Calculated properties

| Formula | Symmetry | System | experiment | Theory | Remark | Result |
|---|---|---|---|---|---|---|
| W$_{2}$MoPt | P4/mmm | - | - | SOGGA | - | mean density of states in a window of roughly ±0.2 eV centred on E$_{F}$ 0.777 states/eV per atom; direction-averaged Drude plasma frequency 7.509 eV; basal-plane Drude plasma energy ħω_p 7.619 eV; c-axis Drude plasma frequency 7.284 eV; direction-averaged ρλ 5.918 10⁻¹⁶ Ω m²; ρλ figure of merit for basal-plane transport 5.724 10⁻¹⁶ Ω m² |
| Cs$_{2}$TlVSe$_{4}$ | I-42m | - | - | DFT-PBEsol | - | volume per atom 34.0 Å3/atom |
| AlB$_{2}$P$_{3}$ | P3m1 | P = 4 GPa | - | r2SCAN+D3(BJ)-ATM | - | volume per atom 13.9 Å3/atom |
| Mg3Zn3Se4Te2 | P3m1 | - | - | HSE12 | - | theoretical minimum direct band gap 2.215 eV |
| CsYS2 | R-3m | - | - | DFT-PBEsol | - | volume per atom 27.9 Å3/atom |
| BaAg$_{2}$Br$_{8}$ | I422 | uniaxial strain ∥ [110]: +1% | - | DFT-PBEsol | - | volume per atom 31.3 Å3/atom |
| HfZr$_{2}$GeC$_{4}$ | P3m1 | - | - | LAK | doubtful: it includes the strain energy of another functional's geometry | ΔE$_{f}$ -0.15 eV per atom |
| W$_{5}$NbAl$_{2}$ | P-4m2 | - | - | optB88-vdW | - | mean density of states in a window of roughly ±0.2 eV centred on E$_{F}$ 0.310 states/eV per atom |
| WMo$_{2}$Re | P4/mmm | - | - | DFT-r2SCAN | - | volumetric mass density 15.02 g/cc; average nearest-neighbour interatomic distance 2.723 angstrom; unit-cell edge length a 3.143 angstrom; unit-cell parameter c 6.293 angstrom; mean bond length between the Re site and its 8 nearest neighbours 2.723 angstrom |
| Sb4O7 | P-1 | on the lattice of Bi4O7 | - | DFT-HSE06 | - | theoretical minimum direct band gap 3.632 eV |
| KIn$_{3}$As$_{2}$Te$_{2}$ | P-4m2 | - | - | DFT-r2SCAN | - | theoretical energy band gap 0.48 eV |
| Hf2WAl3 | R-3m | -1.5% uniaxial strain along [0001] | - | SG4 | - | volume per atom 17.1 Å3/atom |
| CaIn$_{4}$Sb$_{2}$ | C2/m | - | - | vdW-DF3-opt2 | - | mean density of states in a window of roughly ±0.4 eV centred on E$_{F}$ 0.489 states/eV per atom |
| HfNi2Si2 | I4/mmm | -1% uniaxial strain along [001] | - | DFT-r2SCAN | - | strain averaged over the two transverse directions 0.412 % |
| Pt3Rh | Pm-3m | - | - | DFT-r2SCAN | - | minimum optical phonon frequency ω$_{min}$ at the Γ point (imaginary modes negative) 127.8 cm⁻¹ |
| ordered Ga$_{0.625}$Al$_{0.375}$Te$_{0.125}$Se$_{0.875}$ | P3m1 | (0001)-plane biaxial strain: -0.75% | - | SCAN | - | theoretical minimum direct band gap 0.852 eV |
| HfGeS$_{2}$ | R-3m | - | - | rev-vdW-DF2 | without LO-TO splitting | highest-frequency Γ mode without LO–TO splitting 350 cm⁻¹ |
| Rb$_{3}$Bi$_{3}$Te$_{2}$SSe$_{3}$ | Cm | - | - | r2SCAN+D3(BJ)-ATM | - | average high-frequency dielectric constant 8.465; directionally averaged long-wavelength refractive index 2.909 |
| ordered Pb$_{2}$Cd$_{0.5}$Hg$_{0.5}$S$_{2}$Se | P1 | - | - | DFT-PBEsol | - | speed of sound (shear waves, polycrystal) 1.561 km s⁻¹; elastic Debye temperature θ$_{D}$ 175.5 K |
| WRuCu2 | Cmcm | - | - | PET-MAD-S 1.6 (machine-learned potential) | - | minimum optical phonon frequency ω$_{min}$ at the Γ point (imaginary modes negative) 37.95 cm⁻¹ |
| ordered CaMgSn$_{0.25}$Ge$_{0.75}$ | I4mm | - | - | SCAN+rVV10 | doubtful: the gap is so narrow that the bands may be inverted | m$_{e}$* 0.44 m₀ |
| CaGaPO | P3m1 | - | - | mBEEF | - | ΔE$_{f}$ -1.79 eV per atom |
| Zr$_{6}$CN$_{5}$ | P4/mmm | - | - | SevenNet-l3i5 (machine-learned potential) | - | compression modulus 242 GPa |
| orthorhombic gadolinium scandate | - | - | volume = 12.47 Å³/atom (diffraction) | HISS | - | volume per atom 12.4 Å3/atom |